First-principles data

crystal  symmetry  system  method  result  experiment
ScHf3N4Te2  P-3m1, no. 164  -  DFT-PBEsol  crystal density 9.14 g/cm³; energy relative to competing phases 55 meV atom⁻¹; electronic density of states at the Fermi level N(EF) 0.13 per eV per atom  -
ZrNi4Ag  F-43m, no. 216  C_{i}  DFT (r2SCAN)  excess volume of the cell with one added C atom over the pristine cell 13.9 Å3; total magnetic moment of the cell with one extra C atom relative to the pristine cell 0.00 Bohr magnetons  -
Sc3SiB5  Cmcm  -  DFT (r2SCAN)  average volume per atom 11.0 Å3/atom  -
zinc blende gallium antimonide  -  start: r²SCAN  G₀W₀@r²SCAN  min. Eg^dir (G0W0, r2SCAN start) 0.90 eV; direct QP gap minus fundamental QP gap (G_0W_0 from r2SCAN) 0.00 eV  band gap = 0.75 eV (zincblende, 300 K)
normal spinel magnesium aluminum oxide  -  -  DFT (r2SCAN)  elongation of the Wulff shape 1; flatness of the minimum-surface-energy crystal shape 1; weighted surface energy of the Wulff shape 1.71 J/m^2; formation energy ΔEf for a 5 nm crystallite -3.123 eV/atom; sphericity of the equilibrium crystal shape 0.92  mean surface energy = 1.8 J/m² (spinel, surface enthalpy, derived indirectly, oxide melt solution calorimetry)
BaCoAl4  Pmma, no. 51  -  DFT (r2SCAN)  formation energy per atom -0.34 eV/atom  -
CaCdO2  R-3m  -  hybrid DFT (HSE06)  calculated min. direct gap 3.92 eV; calculated E_gap with SO coupling 3.35 eV; crystal density 5.75 g/cm³; energy relative to competing phases 2 meV atom⁻¹  Cd0.5Ca0.5O (alloy, Fm-3m): optical gap = 2.83 eV
NiRh2Bi6  P21/c, no. 14  (102) surface, spin-unpolarized  DFT (r2SCAN)  work function Φ 4.39 eV  -
HfTa3Co2  Fmm2, no. 42  -  DFT (r2SCAN)  average volume per atom 15.8 Å3/atom  -
LaBi2Cu3O3S3  Pmmn  -  hybrid DFT (HSE06)  calculated min. direct gap 2.17 eV; calculated E_gap with SO coupling 1.71 eV  -
MnP-type nickel germanide  -  -  DFT (r2SCAN)  crystal density 8.21 g/cm³; energy relative to competing phases -38 meV atom⁻¹; cohesive energy 4.52 eV/atom; electronic density of states at the Fermi level N(EF) 0.29 per eV per atom  -
Cs2NaYH3F3  P4/mmm, no. 123  -  hybrid DFT (HSE06)  calculated min. direct gap 4.52 eV; calculated E_gap with SO coupling 4.41 eV  -
BaSrGaTaO6  F-43m, no. 216  (111) surface  DFT (r2SCAN)  surface formation energy 1.47 J/m^2  -
K2NiF4-type strontium orthotitanate  -  -  hybrid DFT (HSE06)  total magnetic moment per atom 0.00 μB per atom  -
SmTe2I  Cmcm  -  r²SCAN+rVV10  formation energy per atom -1.12 eV/atom  -
VTc2Ga  Fm-3m, no. 225  (331) surface  r²SCAN+rVV10  surface formation energy 2.85 J/m^2  -